Simulation summary

compound; symmetry; case; method; remark; result; experiment
GeSnO3; Amm2; -; DFT (LDA); -; computed band gap 0.9 eV; -
La4S5O; Cm; -2.4% biaxial strain parallel to (001); HSE06@PBE; -; computed smallest direct gap 3.488 eV; -
Zr2WMo3N6; P3m1; -2% biaxial strain parallel to (11-20); DFT-PBEsol; -; volume 10 Å³ per atom; -
MoTi2Cr2N5; R3m; -; DFT-PBE; -; volume 9 Å³ per atom; -
CaPbHf2O6; P4mm; -; MACE-MPA-0 (machine-learned potential); -; lowest optical phonon at the zone centre (negative if imaginary) -48.57 cm⁻¹; -
Ag5CuSn2; Pmm2; +2.4% uniaxial strain along [100], other dimensions held; DFT-PBE; -; "mean distance to the nearest neighbour 2.929 Å; shortest distance from Sn to its first shell of neighbours 2.947 Å; longest distance from Sn to its first shell of neighbours 3.073 Å"; -
SnTeO4; Cmmm; -; DFT (LDA); -; volume 13 Å³ per atom; -
Bi2InGaO6; P-6m2; using the Y2InGaO6 cell parameters; DFT-PBEsol; -; "mean distance to the nearest neighbour 2.033 Å; mean distance from the Bi site to its 6 nearest neighbours 2.312 Å"; -
disilicon dinitride oxide; Cmc21; uniaxially strained by +1% along [001]; MS2; -; computed smallest direct gap 5.354 eV; -
Mg5ZnO6; C2/m; -2.4% biaxial strain in the (001) plane; PET-OMAD-S (machine-learned potential); -; "energy relative to the unstrained cell 12.02 meV/atom; mean in-plane stress, positive in tension -8.874 GPa"; -
ScGaN2; C2; using the ScInN2 cell parameters; r2SCANh; -; computed band gap 2.2 eV; -
Zn2SnSiO6; R3; +2% biaxial strain parallel to (11-20); DFT (LDA); -; mean electron mass 0.25 electron masses; -
barium acetylide; I4/mmm; using the SrC2 cell parameters; HSE06@PBE; -; computed smallest direct gap 2.646 eV; -
PtTe; R-3m; -2.4% biaxial strain parallel to (10-10); r2SCAN+rVV10; -; volume 22 Å³ per atom; unstrained PtTe (R-3m): volume = 22.65 Å³/atom (diffraction)
BaTaO3; Pm-3m; -; PET-MAD-S 1.6 (machine-learned potential); -; bulk modulus 177 GPa; -
Pb2AlTaO6; P4/mmm; -; DFT (LDA); -; hole mass (harmonic mean over directions) 0.443 m_e; -
3R-tungsten disulphide; -; under +3.6% shear between [1-100] and [0001]; GW (G₀W₀@PBEsol); -; computed band gap 1.3 eV; unstrained WS2 (3R, R3m): optical gap = 2.07 eV
zinc-blende SnGe; -; -; SCAN; without LO-TO splitting; top optical phonon 231 cm⁻¹; -
Tl2Y2S3O; Pm; +1% biaxial strain in the (001) plane; DFT-PBEsol; -; "hole mass (harmonic mean over directions) 0.413 m_e; energy relative to the unstrained cell 1.483 meV/atom; mean in-plane stress, positive in tension 1.075 GPa"; -
TaSbO5; Cmmm; at 10 GPa; DFT-PBE; -; volume 18 Å³ per atom; -
Na2FeO3; Cmc21; +1% biaxial strain parallel to (001); DFT-PBEsol; -; net moment 0.0 μB per atom; -
aluminium phosphate; I-4; +1% biaxial strain parallel to (001); GW (G₀W₀@PBE); -; computed smallest direct gap 9.009 eV; -
TiAl3O6; R3; -; HSE03; -; net moment 0.1 μB per atom; -
In2GaAlSb4; P-4m2; -; DFT-PBE; -; "elastic constant C44 29.23 GPa; Poisson's ratio (Hill average) 0.266; Vickers hardness (empirical estimate) 3.445 GPa; longitudinal speed of sound in a polycrystal 3.753 km/s; transverse speed of sound in a polycrystal 2.119 km/s; elastic Debye temperature 218.3 K"; -
NiAs-type SnCu; -; -; r2SCAN+D3(BJ); -; "density of states within about 0.2 eV of the Fermi level 0.311 states/eV per atom; mean Fermi velocity 11.97 10⁵ m/s"; -
Ge2SSe3; C2; -; DFT-PBE; doubtful; mean electron mass 1.04 electron masses; -
Nb4Fe5Co3; P63/mmc; -; DFT-PBE; -; net moment 0.6 μB per atom; -
Co2PtNiSi4; Pm; -3% biaxial strain parallel to (001), zero out-of-plane strain; GFN1-xTB (tight binding); doubtful: it relaxed to a cell whose proportions differ from the given one's by over 8%; "energy relative to the unstrained cell 28.85 meV/atom; mean in-plane stress, positive in tension -12.29 GPa"; -
PbSiAs2; R3m; -; MACE-MPA-0+D3(BJ) (machine-learned potential); -; volume 27 Å³ per atom; -
LaLuTa2S8; Cm; -; PET-OMat-S (machine-learned potential); -; lowest optical phonon at the zone centre (negative if imaginary) -46.27 cm⁻¹; -
Mg4SnSiO8; P3m1; +1.5% uniaxial strain along [0001]; DFT-PBEsol; -; computed smallest direct gap 2.838 eV; -
silicon; -; isolated sheet; revPBE+D3(BJ); -; work function 4.5 eV; -